With r2SCAN0, we obtain for zinc blende AlP ((111) biaxial strain, ε = +3%) a calculated band-gap energy of 2.97 eV. In the lab, unstrained AlP (F-43m) shows a band gap of 2.45 eV (300 K, indirect).

With GGA-PBEsol, we obtain for tetragonal Mo1 O4 Sr1 (#141) a calculated band-gap energy of 3.91 eV.

With BLYP+U, we obtain for K2V2Br5Cl (Amm2) (on the lattice of Rb2V2Br5Cl) a calculated band-gap energy of 2.68 eV.

With GGA-PBEsol, we obtain for Cs4AuCuAs2 (C2/m) (+1.5% uniaxial strain along [100]) a calculated band-gap energy of 0.79 eV.

With HSEsol, we obtain for rhombohedral ordered Ga0.2In0.8As0.6P0.4 (#160) a calculated band-gap energy of 0.58 eV.

With HSE, we obtain for tetragonal In1 P1 (#87) (under an applied pressure of 1 GPa) a calculated band-gap energy of 0.00 eV. In the lab, In1 P1 (phase not stated) at ambient pressure shows a band gap of 1.34 eV (direct, optical).

With PBEsol0, we obtain for trigonal B2 C8 Hg1 N8 (#164) ((0001) plane strained biaxially by +3%, remaining dimensions unchanged) a calculated band-gap energy of 7.27 eV.

With HSE, we obtain for cubic Ag2 Sc1 Zn1 (#225) a calculated band-gap energy of 0.00 eV.

With AM05, we obtain for Hf2Sn (Cmmm) a calculated band-gap energy of 0.00 eV.

With r2SCAN+D3(BJ), we obtain for orthorhombic CuGeO3 (#51) ((001) biaxial strain, ε = -1%) (remark: not the ground state) a calculated band-gap energy of 1.00 eV. In experiments on unstrained CuGeO3 (orthorhombic chain germanate, Pmma), the band gap is 3.5 eV (optical absorption).

With r2SCAN-L, we obtain for tetragonal Pt8 Zr1 (#139) a calculated band-gap energy of 0.00 eV.

With HSE, we obtain for rhombohedral Al4 As4 Bi1 In1 (#160) a calculated band-gap energy of 0.56 eV.

Calculations on trigonal ordered W0.75Mo0.25STe (#156) ((0001) biaxial strain, ε = -1%) with r²SCAN yield a calculated band-gap energy of 0.00 eV.

Calculations on BaGa2O4 (P6322) with HSE yield a calculated band-gap energy of 4.80 eV.

Calculations on tetragonal Cd2 In1 Na1 S4 (#121) with LDA yield a calculated band-gap energy of 1.40 eV.

With rev-vdW-DF2, we obtain for orthorhombic Ru2 V1 (#71) ((100) biaxial strain, ε = +1.6%) a calculated band-gap energy of 0.00 eV.